DFT results

Within DFT-PBEsol, a (10-11) film of Ta5Nb2Ni6 (about 8 Å thick (on the ordered crystal's own axes), with Ti for the outermost Nb) is found to have a density of states within about 0.2 eV of the Fermi level of 1.226 states/eV per atom, a spin polarisation near the Fermi level of 0.85 % and a largest spin moment on one atom of 0.376 μB.
Within SG4, the (10-11) surface of AlB2-type YB2 (P6/mmm) (20.5 Å film) is found to have a density of states within about 0.2 eV of the Fermi level of 0.328 states/eV per atom.
Within r2SCAN+SOC, Ta3Ru4Al(110) (P4/mmm) (6.5 Å film) is found to have a density of states within about 0.2 eV of the Fermi level of 0.682 states/eV per atom.
Nb5Mo4Fe (P4/mmm) was studied in DFT-HSE06, where its density of states within about 0.2 eV of the Fermi level equals 0.559 states/eV per atom, its spin polarisation near the Fermi level equals 2.27 % and its largest spin moment on one atom equals 2.648 μB.
Within MS-B86bl, TiTa2Mo(010) (Immm) (9.2 Å film) is found to have a density of states within about 0.2 eV of the Fermi level of 1.064 states/eV per atom.
The (11-20) surface of Mn2ZnC (R-3m) (4.2 Å film) was studied in HISS, where its density of states within about 0.2 eV of the Fermi level equals 0.299 states/eV per atom, its spin polarisation near the Fermi level equals 13.11 % and its largest spin moment on one atom equals 3.392 μB.
Within PBEsol+SOC, DyMn2Ge2 (I4/mmm) is found to have a density of states within about 0.2 eV of the Fermi level of 1.855 states/eV per atom, a largest spin moment on one atom of 4.523 μB and a largest orbital moment on one atom, in size of 2.801 μB. In experiments on it, the ordered moment is 10.2 μB (for Dy, neutron diffraction).
PdNiIn2(110) (Fm-3m) (4.5 Å film) was studied in DFT-HSE06, where its density of states within about 0.2 eV of the Fermi level equals 0.574 states/eV per atom.